Simulation summary

Calculations on C1 Hf3 N2 (space group Immm) with DFT (PBEsol) yield a cell volume per atom of 12 Å³/atom. With r2SCAN+SOC, we obtain for La2Ru4ZnSi3 (space group P-4m2) a cell volume per atom of 18 Å³/atom. With DFT (r2SCAN), we obtain for O12 Sc5 W1 Y1 (space group P1) (-2% biaxial strain parallel to (001)) a cell volume per atom of 11 Å³/atom. With DFT (PBEsol), we obtain for Y2HfTi3Ir4 (space group C222) a cell volume per atom of 19 Å³/atom. With DFT (PBEsol), we obtain for Mg1 S6 Zn5 (space group P3m1) a cell volume per atom of 20 Å³/atom. With SevenNet-l3i5 (machine-learned potential), we obtain for Al2 Cu1 Ti2 (space group I4mm) a cell volume per atom of 15 Å³/atom. Calculations on Ca3ZnSn2 (space group P4/mmm) with r2SCAN+SOC yield a cell volume per atom of 27 Å³/atom. With vdW-DF3-opt1, we obtain for Cu2 Ga2 S1 Se1 Te2 (space group C2) a cell volume per atom of 23 Å³/atom. With DFT (PBEsol), we obtain for Ba1 Ca1 Mg1 (space group Imma) a cell volume per atom of 40 Å³/atom. Calculations on As1 Mo1 P1 (space group Cmc21) (-2.25% biaxial strain parallel to (001)) with MACE-MPA-0 (machine-learned potential) yield a cell volume per atom of 15 Å³/atom. Calculations on Mo2Si (space group I4/mcm) with DFT-LDA yield a cell volume per atom of 14 Å³/atom. With DFT (PBEsol), we obtain for Al1 N4 Sc2 Y1 (space group Cmmm) (+2.4% biaxial strain parallel to (010)) a cell volume per atom of 12 Å³/atom. With DFT-LDA, we obtain for 1T-VSe2 (remark: doubtful) a cell volume per atom of 19 Å³/atom. Calculations on Au2 Pd2 Sn1 (space group I4/mmm) with r2SCAN+SOC yield a cell volume per atom of 17 Å³/atom. Calculations on 15R-SiC (uniaxial strain ε = +0.8% along [11-20]) with SevenNet-l3i5 (machine-learned potential) yield a cell volume per atom of 11 Å³/atom. When unstrained SiC (P3m1) is measured, the volume is 10.33 Å³/atom (diffraction). Calculations on Be1 Te2 Zn1 (space group P3m1) (-0.75% biaxial strain parallel to (0001)) with PET-OMat-S (machine-learned potential) yield a cell volume per atom of 26 Å³/atom. With DFT (r2SCAN), we obtain for Al1 Cu1 Mg2 Se4 (space group I-42m) a cell volume per atom of 24 Å³/atom. Calculations on B1 Ga1 N2 (space group Pmc21) with DFT (PBEsol) yield a cell volume per atom of 8 Å³/atom. With HSE06+D3, we obtain for Hf1 I6 Ru1 (space group P-31m) (+0.75% biaxial strain parallel to (0001)) a cell volume per atom of 38 Å³/atom. With r2SCAN+rVV10+SOC, we obtain for Pb4 S3 Se2 Sr1 (space group Immm) a cell volume per atom of 27 Å³/atom. With DFT (r2SCAN), we obtain for Rh1 Si2 (space group Fm-3m) a cell volume per atom of 15 Å³/atom. Calculations on Cd1 Cl6 Na2 Pb1 (space group R3) (uniaxial strain ε = +0.5% along [1-100]) with DFT (r2SCAN) yield a cell volume per atom of 27 Å³/atom. Calculations on ZnCdP4 (space group Pc) with DFT (PBEsol) yield a cell volume per atom of 21 Å³/atom. Calculations on Ca1 Sn1 Te2 (space group P4/mmm) (-1.5% biaxial strain parallel to (001)) with DFT (r2SCAN) yield a cell volume per atom of 32 Å³/atom.